Calculated properties

| Compound | Space group | Case | Theory | Remark | Result | measured |
|---|---|---|---|---|---|---|
| L12 AlTi3 | Pm-3m, #221 | - | DFT (PBE) | - | volume per atom 16.6 Å³ per atom | AlTi3 (P63/mmc): volume = 16.72 Å³/atom (300 K, diffraction) |
| SnIrTa | F-43m, #216 | start: r²SCAN | G0W0@r2SCAN | - | lowest direct QP gap from one-shot GW starting from r2SCAN 2.11 eV; energy of the minimum direct gap above E_g in r²SCAN-based G₀W₀ 0.76 eV | smallest direct gap = 2.4 eV (powder, diffuse reflectance) |
| La3Fe2Re2O12 | P1 | - | r2SCAN meta-GGA | - | ρ 7.51 g/cc; atomization energy per atom 6.21 eV per atom; N(E_F) 0.097 per eV per atom | - |
| NbTi2Br6 | P-1, #2 | no spin | r2SCAN+D4 | - | formation energy -1.22 eV per atom | - |
| kesterite ZnCu2SiS4 | - | - | r2SCAN meta-GGA | - | net magnetization 0.00 μ_B/atom | - |
| MnLiK2F6 | C2/m, #12 | - | r2SCAN+U | - | volume per atom 13.2 Å³ per atom | - |
| InW7Sc2 | P4/nmm, #129 | - | DFT (PBE) | - | formation energy -0.07 eV per atom | - |
| Zn2Ni3Sm | P6/mmm, #191 | - | DFT (PBE) | 4f moments left out | net magnetization 0.00 μ_B/atom | - |